1. AlInO₃ [R32]: PBE length of lattice vector a 5.240 angstrom, cell length c 13.76 angstrom, calculated density 5.778 g/cm³, mean nearest-neighbour distance 1.991 angstrom, average distance from Al to its 6 nearest neighbors 1.972 angstrom
2. NiCuAl2 [P4/mmm], (110) surface, 6.1 Å film: PET-OMat-S (machine-learned potential) surface energy γ 1.26 J/m²
3. Ni₂Pd (11-20) surface [P-3m1], film 6.5 angstroms in thickness: PBEsol E_vac − E_F 4.69 eV
4. AlCoO₃ (11-20) surface [R-3], film 7.2 angstroms in thickness: PBEsol surface energy γ 2.18 J/m²
5. cubic dimagnesium germanide, neutral Ge-on-Mg antisite, 24-atom supercell, Mg-rich conditions: PBEsol defect formation energy 1.98 eV
6. TiMnGa2 [Pmmm]: MACE-MPA-0 (machine-learned potential) isotropic shear modulus μ (Hill approximation) 57.45 GPa, Hill Young's modulus E_H 147.5 GPa, Poisson's ratio (Voigt–Reuss–Hill average) 0.283, isotropic aggregate V_P 5.283 km s⁻¹, polycrystalline transverse sound velocity 2.904 km s⁻¹, θ_D from elastic constants 392.9 K
7. As₂Ga₃P [Imm2]: PBEsol length of lattice vector a 3.950 angstrom, unit-cell parameter b 11.85 angstrom, cell length c 5.582 angstrom, calculated density 4.960 g/cm³, mean nearest-neighbour distance 2.388 angstrom, smallest interatomic separation 2.357 angstrom
8. FeNi₂ [I4/mmm]: EAM (force field) volume per atom 10.5 Å³/atom
9. CuPt-ordered GaInSb₂ [R3m], neutral Ga-on-Sb antisite (next to 1 Ga and 3 In), simulation box of 28 atoms: HSE06 maximum atom-resolved spin moment 0.000 μB
10. Ag₂CoCu [Ama2]: EAM (force field) (remark: without LO-TO splitting) highest Γ-point phonon frequency 215 cm-1
11. ZrTiO₄ (zirconium titanate) [I-4m2], (100) face, film 7.8 angstroms in thickness: HSE06 calculated band gap 4.65 eV; vs expt.: bulk ZrTiO4 (alloy, Pbcn): band gap = 3.65 eV (diffuse reflectance at room temperature)
12. SiSn₃ [P3m1]: PBEsol calculated band gap 0.00 eV
13. TaWMo3 [Cm], (010) surface, 4.5 Å film: r2SCAN E_vac − E_F 4.51 eV
14. HTaV (010) surface [Cm], film 8.1 angstroms in thickness: PBE (remark: doubtful: it includes the strain energy of another functional's geometry) surface energy γ 2.76 J/m²
15. Hf₃Se₇TeZr, 2D sheet: PBE (remark: doubtful) near-Fermi-level density of states (DOS, window half-width ≈ 0.4 eV) 0.124 states/eV per atom
16. GaMgO₄Sc [R3m]: revTPSS (remark: doubtful: it includes the strain energy of another functional's geometry) formation energy -2.73 eV per atom
17. PS₃Ti [R-3]: LDA (remark: doubtful) maximum atom-resolved spin moment 0.000 μB
18. zirconium sulfocarbide MAX phase, neutral S monovacancy, 32-atom supercell, referenced to the pure elements: LDA (remark: doubtful: it includes the strain energy of another functional's geometry) defect formation energy 4.77 eV
19. MoSeS (molybdenum sulfoselenide) [C2/m], 2D sheet, 1-layer: PET-OMAD-S+D3(BJ) (machine-learned potential) formation energy -0.74 eV per atom
20. MnP-type molybdenum monoarsenide (001) surface, film 12.8 angstroms in thickness: PW91 (remark: doubtful: it includes the strain energy of another functional's geometry) surface energy γ 1.71 J/m²
21. wurtzite ZnSe [P63mc], (10-10) surface, 14.0 Å film: PBE calculated direct gap E_g,dir 1.538 eV; vs expt.: bulk ZnSe (wurtzite, P63mc): band gap = 2.8 eV (300 K, direct)
22. GeO₄Sn, (001)-cut slab, ~8 Å slab cut parallel to {101} of the tetragonal parent structure, with S occupying the outermost O sites: HSE06 valence band maximum below the vacuum level 6.94 eV
23. hawleyite (cadmium(II) sulfide), (110) face, film 18.5 angstroms in thickness: PBEsol electron affinity 4.66 eV; vs expt.: CdS (P63mc): electron affinity = 4.8 eV (single crystal, photoemission)
24. Ruddlesden–Popper LaLiO₄Ti (100) surface, film 7.5 angstroms in thickness: HSE06+D3(BJ)-ATM electron affinity 1.52 eV
25. NbPdSi [Pnma]: PBE volume per atom 15.3 Å³/atom
26. AlAs₁₂Ga₂In₉ [Cm]: PBE volume per atom 28.2 Å³/atom
27. NaS₂Sm [R-3m]: PET-OMat-S (machine-learned potential) volume per atom 24.1 Å³/atom
28. Na3AlGeSe [Ima2], (010) surface, 13.8 Å film: PBE+D3(BJ) calculated band gap 0.47 eV
29. Al₄GaInO₁₂Sc₂ [P1]: revPBE CBM effective mass 0.39 m_0
30. O₂PbSn [P2₁/m], 2D sheet, 1-layer: HSE06@PBE calculated band gap 3.41 eV
31. CsSrCl₃ (cesium strontium chloride) [Cmcm], (110) face, film 8.3 angstroms in thickness: HSE06@PBE valence band maximum below the vacuum level 7.86 eV
32. CdMgSSe [R3m], P-on-S substitution, on 1 of 7 sublattice sites: PBEsol calculated largest eigenvalue gap in the neighborhood of the Fermi level 1.186 eV, calculated energy separation between the highest filled and lowest empty states 0.088 eV